NbMn$_{4}$Al (space group F-43m, cubic) | PBEsol | lowest optical-branch frequency at the BZ center (negative for an imaginary mode): 164.5 cm-1
Sc$_{2}$AlGaN$_{4}$ (space group C2/m, monoclinic), under biaxial strain of +1.2% in the (001) plane | PBEsol | volume: 10.1 Å³/atom
Cs4Au2BiSb (space group Amm2) | r2SCAN | lowest optical-branch frequency at the BZ center (negative for an imaginary mode): 21.70 cm-1 | average electronic part of the relative permittivity: 6.708 | directionally averaged long-wavelength refractive index: 2.590
α-cristobalite SiO$_{2}$ (space group P4$_{1}$2$_{1}$2, tetragonal) | Tersoff (force field) | volume: 15.3 Å³/atom; vs experiment: volume = 14.11 Å³/atom (10 K, diffraction)
TlGaO2Cl2 (space group C2/c) | HSE06+D3(BJ) (remark: doubtful) | direction-averaged hole mass m$_{h}$ (harmonic mean): 1.635 m0
Ag$_{2}$ZnSnS$_{2}$Se$_{2}$ (space group Fmm2, orthorhombic) | PET-OMat-S (machine-learned potential) | ΔE$_{f}$: -0.37 eV/atom
Bi$_{2}$Ge$_{2}$O$_{7}$ (space group C2/m, monoclinic) | MACE-MPA-0 (machine-learned potential) (remark: without LO-TO splitting) | top zone-centre optical mode: 834 cm-1
beta-GaSe, under biaxial strain of +1% in the (10-10) plane | PET-OMat-S+D3(BJ) (machine-learned potential) (remark: without LO-TO splitting) | top zone-centre optical mode: 298 cm-1; vs experiment: unstrained GaSe (hexagonal layered (beta), P63/mmc): highest zone-centre phonon = 306.4 cm⁻¹ (single crystal, Raman scattering)